Calculated properties

[r2SCAN meta-GGA] cubic SrSn3 (space group Pm-3m, #221): formation energy from the elements = -0.4 eV atom⁻¹
[r2SCAN meta-GGA] Ca3Zn6Ga5 (space group Imm2): formation energy from the elements = -0.4 eV atom⁻¹
[DFT (PBEsol)] MgPtGe (space group Pnma): calculated density = 8.79 g/cm³, electronic density of states at the Fermi level N(EF) = 0.39 per eV per atom
[DD-RSH-CAM with spin-orbit coupling] tetragonal ordered Mg0.5Zn0.5GeAs2 (space group I-4, #82): computed DD-RSH-CAM Eg(min. direct) − Eg(fundamental) = 0.00 eV
[phonons alone in r²SCAN, at 300 K] cubic Os2AlSi (space group Fm-3m, #225): r2SCAN electron mean free path at 300 K = 11.5 nm
[r²SCAN+rVV10] Rb2Na2BaP2 (space group P21/m): V/N = 30 A^3/atom
[r2SCAN meta-GGA] hexagonal ScNb2AlC2 (space group P63/mmc, #194): solar absorptance of a flat surface = 49 %, quasi-static Q_LSPR (−ε1/ε2) at 633 nm = 0.00, reflectance at 633 nm = 51 %, 633 nm reflectivity contrast between light polarizations = 2 points, intermediate-to-maximum principal plasma frequency ratio = 1
[r²SCANh] Ba3BiP (space group P-6m2): formation energy from the elements = -1.0 eV atom⁻¹
[r²SCAN+D4] rhombohedral Li4SeBr2 (space group R3m, #160): min. optical phonon freq. = 20 cm^-1, highest zone-centre vibrational frequency including the LO shift = 423 cm^-1, total width of the hyperbolic bands = 216 cm^-1, ω_min of the polar optical modes = 65 cm^-1
[Boltzmann equation in r²SCAN, with Be's mass set to 24.3] orthorhombic BeRh2O4 (space group Pnma, #62), temperature: 300, grain: 20, mass of: Be, mass: 24.3: wave-like tunneling fraction of the lattice thermal conductivity at 300 K from the Boltzmann transport equation in r2SCAN with the mass of one element altered = 0.0 %, relative weight of four-phonon processes in the scattering of heat-conducting phonons at 300 K after changing the mass of one atomic species (r2SCAN Boltzmann transport) = 2 %, phonon mean free path at 50% cumulative lattice thermal conductivity at 300 K (BTE, r2SCAN, one element's mass changed) = 212.3 nm, average lattice thermal conductivity at 300 K for a grain size of 20 nm (BTE, r2SCAN, atomic mass of one element modified) = 9.02 W/m·K
[r²SCAN+rVV10, averaged at 300 K] rhombohedral AlGeS3 (space group R-3, #148): average effective mass of holes = 1.07 mₑ
[G0W0@r²SCAN (with r²SCAN's spin-orbit coupling added)] monoclinic Hg3O2Cl2 (space group P21/c, #14): computed G0W0+SOC direct band gap = 1.37 eV, computed Eg,dir − Eg (G0W0+SOC) = 0.03 eV
[r2SCAN meta-GGA] KCu4AuS2 (space group P4/mmm): V/N = 18 A^3/atom
[DFT (PBEsol)] tetragonal ThRu2Si2 (space group I4/mmm, #139): resistivity of a square wire of width 8 nm at 300 K = 19.5 μΩ-cm
[r2SCAN meta-GGA] trigonal K3Lu(PO4)2 (potassium lutetium double phosphate) (space group P-3m1, #164): high-frequency relative permittivity = 2.63, frequency of the softest optical mode at the Brillouin-zone center = 15 cm^-1, highest zone-centre vibrational frequency including the LO shift = 1215 cm^-1
[DFT (PBEsol)] hexagonal Ti2TlC (space group P63/mmc, #194): resistivity of a square wire of width 8 nm at 300 K = 20.0 μΩ-cm
[r2SCAN meta-GGA] orthorhombic Nb2Pt3InSn2 (space group Imm2, #44): V/N = 23 A^3/atom
[Boltzmann equation in PET-MAD, on a structure that the potential relaxed and DFT didn't] La2CoGaO6 (space group R-3), temperature: 300: isotropic average of the lattice thermal conductivity κl at 300 K from MLP-based BTE calculations = 2.55 W/m·K, largest eigenvalue of the κl tensor at 300 K (MLIP + BTE) = 2.99 W/m·K, LTC in the most thermally resistive direction at 300 K from the phonon Boltzmann equation with MLIP force constants = 2.32 W/m·K, κL anisotropy (max/min) at 300 K from the phonon BTE with an ML potential = 1.29, average lattice thermal conductivity without isotope scattering at 300 K from the Boltzmann transport equation with a machine-learned interatomic potential = 2.55 W/m·K, average phonon linewidth as a percentage of frequency at 300 K from a BTE calculation with a machine learning potential (MLP) = 3.8 %
[r²SCAN+D4] rhombohedral CdGa2Se4 (cadmium gallium selenide) (space group R-3m, #166): smallest separation ΔE_min to the next band for near-edge hole states = 0.00 eV, smallest principal effective mass of holes = 0.97 mₑ, VB1–VB2 splitting at the VBM = 0.33 eV, splitting between the spin-up and spin-down conduction band minima = 0.00 eV, splitting between the spin-up and spin-down valence band maxima = 0.00 eV, mean conduction-band effective mass parallel to the layers = 0.12 mₑ
[PBEsol, fully quasi-harmonic] trigonal Hf4Zr4N (space group P3m1, #156): mean linear thermal expansion coefficient at 300 K (full QHA, PBEsol) = 6.5 ×10⁻⁶ K⁻¹
[DD-r²SCANH with spin-orbit coupling] Cu2CoRhO4 (space group R-3m): computed band gap = 1.7 eV
[r²SCAN+rVV10] monoclinic Sn3Se2Br2 (space group C2/m, #12) (remark: without LO-TO splitting): highest phonon wavenumber at q = 0 (without LO–TO splitting) = 164 cm^-1
[r²SCAN+rVV10] Rb2TeI2Cl4 (space group P-1): calculated density = 3.72 g/cm³, atomisation energy per atom = 2.67 eV atom⁻¹
[r²SCAN+rVV10] tetragonal Ba2ZnF6 (space group I4/mmm, #139): calculated density = 5.67 g/cm³, atomisation energy per atom = 4.99 eV atom⁻¹
[r2SCAN meta-GGA] thallium indium disulfide-III: magnetic moment = 0.0 Bohr magnetons per atom
[r²SCAN+rVV10] cubic LiSr2CuH6 (space group Pm-3m, #221): V/N = 11 A^3/atom
[r²SCAN+rVV10] tetragonal LiInBr4 (space group I-4, #82): computed band gap = 3.4 eV
[optB86b-vdW] monoclinic (NOF2)(BF4) (space group Cm, #8): computed band gap = 1.8 eV
[r²SCAN+D4] monoclinic Cd(SCN)2 (cadmium thiocyanate) (space group C2/m, #12): computed band gap = 3.5 eV
[r²SCAN+rVV10] CdI2-type silicon disulfide (space group P-3m1, #164): V/N = 18 A^3/atom; vs lab value: SiS2 (I-42d): volume = 21.34 Å³/atom (diffraction)
[r²SCAN+rVV10] hexagonal Rb2Mo3As3 (space group P-6m2, #187): maximum plasma frequency over all directions = 2.56 eV
[r2SCAN meta-GGA] full-Heusler Rh2HfAl: calculated density = 11.12 g/cm³, formation energy with respect to competing phases = 20 meV per atom, atomisation energy per atom = 6.28 eV atom⁻¹, electronic density of states at the Fermi level N(EF) = 0.71 per eV per atom